Calculated properties

* K2SeO3 [P-3m1, trigonal]: DFT-LDA calculated band-gap energy 4.26 eV
* Zr3NbCN3 [Amm2, orthorhombic]: HSE calculated band-gap energy 0.00 eV
* Sr2InTaO6 [C2/m, monoclinic], on the lattice of Sr2GaTaO6: DD-r2SCANH+SOC calculated band-gap energy 7.15 eV [measured: unstrained Sr2InTaO6 (P21/c): band gap 3.84 eV (powder, diffuse reflectance)]
* Ra2ZnF6 [P-3m1, trigonal], on the lattice of Ba2ZnF6: DD-PBE0 calculated band-gap energy 10.47 eV
* NaLuP2O6 [R3, rhombohedral]: HSE calculated band-gap energy 2.70 eV
* RhRu [Pm-3m, cubic], on the lattice of RhAl: LDA+SOC calculated band-gap energy 0.00 eV
* HfZr2AlC4 [Pmmm, orthorhombic]: LAK calculated band-gap energy 0.00 eV
* BaInSiH [P3m1, trigonal]: DD-RSH-CAM calculated band-gap energy 0.88 eV
* Zr3Te4Se2 [Cm, monoclinic]: HSE calculated band-gap energy 0.00 eV
* zinc-blende BeS: DD-RSH-CAM calculated band-gap energy 4.62 eV [measured: band gap 5.5 eV]
* CuAgZnSnSe4 [I-4, tetragonal]: HSE calculated band-gap energy 0.53 eV [measured: CuAgZnSnSe4 (alloy, I-4): band gap 1.12 eV (film)]
* Na3Mg2BiO6 [C2/m, monoclinic]: HSE calculated band-gap energy 3.71 eV
* Ru3Sb2 [P-3m1, trigonal]: r²SCAN calculated band-gap energy 0.00 eV
* AgAuSnO2 [C2/c, monoclinic]: r²SCAN calculated band-gap energy 0.90 eV
* SrTa2S5O [Cm, monoclinic]: r2SCAN50 calculated band-gap energy 4.49 eV
* TaNb3P3N [Cm, monoclinic]: optB88-vdW calculated band-gap energy 0.00 eV